Calculated properties

Task: estimate the DFT-r2SCAN result for TaNbPt2Zn8 [C2/m].
Answer: volume per atom 15 A^3/atom

Q: What does DFT-PBEsol give for Zn2CdHgS3Se [Pm] (biaxial ε_∥ = +2.4%, (001) plane)?
A: The volume per atom is 23 A^3/atom.

Task: estimate the DFT-HSE06 result for Cs2H2FBr3 [Fmm2].
Answer: volume per atom 34 A^3/atom

Task: estimate the N12 result for MgV4GaC2 [P-6m2].
Answer: volume per atom 12 A^3/atom

Q: What does vdW-DF3-opt2 give for HfSnS2Se2 [Cm]?
A: The volume per atom is 24 A^3/atom.

Task: estimate the optPBE-vdW result for CsKRb2Li4Te4 [I4mm].
Answer: volume per atom 33 A^3/atom

Q: What does rev-vdW-DF2 give for GaAlTeS [P3m1] (biaxial ε_∥ = -1.6%, (0001) plane)?
A: The volume per atom is 26 A^3/atom.

Task: estimate the PET-MAD-S 1.6+D3(BJ) (machine-learned potential) result for MgAl2Se4 [R-3m].
Answer: volume per atom 24 A^3/atom

Task: estimate the N12 result for SrPtGe2Si [I4mm].
Answer: volume per atom 19 A^3/atom

Q: What does DFT-r2SCAN give for ZnIn2SnAs4 [I-42m]?
A: The volume per atom is 27 A^3/atom.

Q: What does DFT-PBEsol give for AlB3P2Sb2 [Cmm2]?
A: The volume per atom is 17 A^3/atom.

Task: estimate the DFT-PBEsol result for BaSbO3 [R3].
Answer: volume per atom 17 A^3/atom

Task: estimate the DFT-HSE06 result for CaCu2 [Imma].
Answer: volume per atom 19 A^3/atom

Task: estimate the WC result for TaTi3C4 [Pm-3m].
Answer: volume per atom 10 A^3/atom

Task: estimate the DFT-r2SCAN result for AlSiCN [P3m1] (biaxial ε_∥ = -2.4%, (0001) plane).
Answer: volume per atom 10 A^3/atom

Task: estimate the vdW-DF3-opt2 result for modified-fluorite RuO2.
Answer: volume per atom 10 A^3/atom
In experiments on RuO2 (P42/mnm), the volume is 10.45 Å³/atom (diffraction).